First-principles data

Ba2BiO2(PO4) [Cmc21] / r2SCAN / volume 18.2 Å³/atom
Be2 Ni1 Pt3 [P4/mmm] / r2SCAN / formation energy -0.46 eV/atom
Hg1 Ir8 W1 [I4/mmm], (001) surface / r2SCAN / work function 4.16 eV
Ir1 Ni2 Ta1 [Cmcm] / r2SCAN / density 15.68 g/cm³ / energy above competing phases -18 meV/atom / cohesive energy 6.56 eV/atom / states at Fermi level 0.28 per eV per atom
Lu2Hf3Si4 [Pnma] / r2SCAN / formation energy -0.85 eV/atom
CuGaHfS3 [Cmcm] / HSE06 / calculated band gap 1.35 eV
O3 Pt1 Sr1 [Pnma] / r2SCAN / mean surface energy of the equilibrium shape 0.76 J/m² / share of the equilibrium shape on its main form of face 61 % / flatness of the equilibrium shape 1.2 / elongation of the equilibrium shape 2.82 / sphericity of the equilibrium shape 0.78 / formation energy of a 5 nm particle -1.608 eV per atom
Ge1 Os5 Ti4 [C2/m], (510) surface / r2SCAN / surface energy 2.94 J/m2
Ba2 Ca3 N6 Si2 [P-1] / an estimate of Ce³⁺'s light (r2SCAN+U ΔSCF and a learned potential's force constants, scaled to measurement) / estimated energy of Ce³⁺'s 5d-4f emission 1.34 eV
Lu2CdSe4 [Pnma], (210) surface / r2SCAN+rVV10 / surface energy 0.78 J/m2
B2 Ta1 W1 [C2/m], (21-1) surface / r2SCAN (remark: on (21−1), next to Ta) / barrier to splitting gaseous N2 in r2SCAN 0.49 eV
Cs9AsTe3 [P2/m] / r2SCAN+rVV10 / density 4.02 g/cm³ / energy above competing phases 21 meV/atom / cohesive energy 2.35 eV/atom
CNS2F5 [P-1], (01-1) surface / r2SCAN+rVV10 / surface energy 0.10 J/m2
Se1 Si2 Te3 [I-4], Sb-for-Te substitution (SbTe) / r2SCAN, against HSE06's band edges / defect's donor level, below the conduction-band bottom 2.01 eV / defect's acceptor level, above the valence-band top 1.75 eV / defect's deepest level, from the nearer band edge 0.69 eV / peak energy of the acceptor's emission 1.42 eV / defect's classical barrier to capture 1.51 eV
Mg2 S4 Te1 Zn3 [R3m] / QSGW / least direct gap by QSGW 2.47 eV
Mg2 Na2 Ru3 Zr4 [I4/mmm] / r2SCAN (remark: the magnetic order is undecided) / largest atomic moment 0.35 μB / magnetisation 0.00 T / size of the spin polarisation at Fermi level 0.00 % / lead of parallel spins over the best other order -3 meV per magnetic atom
tetradymite-type Sb₂Te₂Se / r2SCAN+rVV10 / calculated band gap 0.18 eV; vs experimental value: band gap = 0.34 eV (296 K, optical transmission)
Mg27Cd8SnTe36 [P-4m2] / r2SCAN / holes' distance to the next band at their edge 1.42 eV / holes' least distance to the next band, among the states near their edge 1.21 eV / distance from the holes' edge to the other spin's 0.00 eV
Nb1 Sn2 [Fddd], (011) surface, slab: large / r2SCAN / adsorption energy of H by r2SCAN -0.28 eV / adsorption energy of S by r2SCAN -1.84 eV / adsorption energy of H less that of S by r2SCAN 1.56 eV
ThNTe [P4/nmm], (001) surface / r2SCAN / surface energy 0.03 J/m2
Ca2 Sn1 Te3 [P-3m1] / r2SCAN+rVV10 / formation energy -1.34 eV/atom
Al2 Be1 O6 Si1 [Pnma] / r2SCAN / bulk modulus 252 GPa
Ag₂WS₄ (silver tungsten sulfide) [I-42m], elements: metals / HSE06 / energy of the cheapest swap of two unlike atoms 2.69 eV
Na2LiBiO4 [P-1] / r2SCAN+rVV10 / volume 12.1 Å³/atom